DFT results

r²SCAN predicts that Ge at the Ga position in orthorhombic ordered Sc₀.₂₅Ga₀.₅Al₀.₂₅N (space group #65) (1 in 8) has an energy of substitution of 1.7 eV.
LDA gives a (110) slab of tetragonal CrMnV₄ (space group #123) (6.1 Å film) (remark: doubtful: it includes the strain energy of another functional's geometry) a surface energy σ of 3.5 J m⁻².
LDA (VWN) predicts that orthorhombic SnZr₃ (space group #63) has an electronic DOS in a window of about ±0.2 eV centered on the Fermi energy of 0.967 states/eV per atom.
PBEsol predicts that cubic Ba₃Nb₄O₁₂ (space group #229) (remark: doubtful: the k-mesh, or the interpolation on it, may be too coarse) has an electronic DOS in a window of about ±0.4 eV centered on the Fermi energy of 0.170 states/eV per atom.
HSE06 gives Cd at the Nb position (site 2 of 2) in monoclinic NbTe₂ (space group #12) (1 in 9) an energy of substitution of 2.4 eV.
HLE17 gives the (010) surface of BaAgSbSe3 (space group P21/m) (4.2 Å film) an electron affinity of 3.7 eV.
HSE06 gives a (101̄1) slab of rhombohedral Al₇In₆ (space group #166) (9.5 Å film) (remark: doubtful: it includes the strain energy of another functional's geometry) a surface energy σ of 0.6 J m⁻².
WC gives Pd at the Sn position in alpha-PbO2-type O₂Sn (1 in 8) a theoretical width of the largest electronic gap close to E_F of 0.803 eV and a theoretical energy gap between occupied and unoccupied states of 0.803 eV. In the lab, O2Sn (Pbcn) shows a band gap of 3.74 eV (film, optical transmission).
r²SCAN gives triclinic Ir₂NiPtRh₃ (space group #2) a density of 16.43 g/cc, a mean nearest-neighbour distance of 2.635 Å, a unit cell dimension a of 4.654 Å, a b lattice parameter of 7.086 Å, a lattice parameter c of 7.100 Å and a Pt–neighbour distance averaged over the 12 closest atoms of 2.701 Å.
optPBE-vdW predicts that Li at the Zn position in tetragonal PdPt₂Zn₄ (space group #139) (1 in 16) (remark: doubtful: it includes the strain energy of another functional's geometry) has an energy of substitution of -0.4 eV.
HSE06 predicts that Ga3Al3N5P (space group Pm) has a theoretical width of the largest electronic gap close to E_F of 0.629 eV and a theoretical energy gap between occupied and unoccupied states of 0.629 eV.
PBEsol gives orthorhombic CV₃ (space group #63) a mean atomic volume of 11 Å³ per atom.
PBEsol gives Ti3InN (space group C2/m) an electronic DOS in a window of about ±0.4 eV centered on the Fermi energy of 0.695 states/eV per atom.
AM05 predicts that Nb5Sn (space group Cmmm) has an electronic DOS in a window of about ±0.2 eV centered on the Fermi energy of 0.878 states/eV per atom.
rev-vdW-DF2 predicts that orthorhombic Au₂Se₄SiSr (space group #23) has a theoretical width of the largest electronic gap close to E_F of 0.604 eV and a theoretical energy gap between occupied and unoccupied states of 0.604 eV.
PET-MAD-S 1.6 (machine-learned potential) gives a (100) slab of tetragonal ordered ZnSe₀.₂Te₀.₈ (space group #119) (8.5 Å film) a surface energy σ of 0.4 J m⁻².
HSEsol predicts that hexagonal CrNbSi (space group #189) has an electronic DOS in a window of about ±0.2 eV centered on the Fermi energy of 0.355 states/eV per atom.
PBEsol predicts that a (100) thin film of N₂SrTi (about 10 Å thick, with Ge for the outermost Ti) has a mean nearest-neighbour distance of 2.032 Å, a thickness t measured between outermost atomic centres of 7.686 Å and a nearest-neighbour distance from a substitution site to the rest of the slab of 1.780 Å.
EAM (force field) predicts that trigonal Ag₂Pt₇ (space group #162) has an incompressibility of 250 GPa.
AM05 gives tetragonal Al₂Ga₂Mg (space group #139) (remark: doubtful) an electronic DOS in a window of about ±0.4 eV centered on the Fermi energy of 0.293 states/eV per atom.
r²SCAN predicts that Sb at the Rh position in L12 Rh₃Ti (1 in 24) has an energy of substitution of -0.7 eV.
HSE06 predicts that a neutral Nb-on-Si antisite defect in tetragonal Fe₄Nb₅Si₄ (space group #87) (26-atom cell) has an electronic DOS in a window of about ±0.4 eV centered on the Fermi energy of 0.447 states/eV per atom.
PET-OMat-S (machine-learned potential) predicts that a (101) slab of tetragonal GeSb₂Ti₅ (space group #140) (6.9 Å film) has a surface energy σ of 1.4 J m⁻².
B1WC predicts that triclinic ordered W₂SnTe₀.₂₅S₃.₇₅Se₂ (space group #1) has a theoretical width of the largest electronic gap close to E_F of 1.015 eV and a theoretical energy gap between occupied and unoccupied states of 1.015 eV.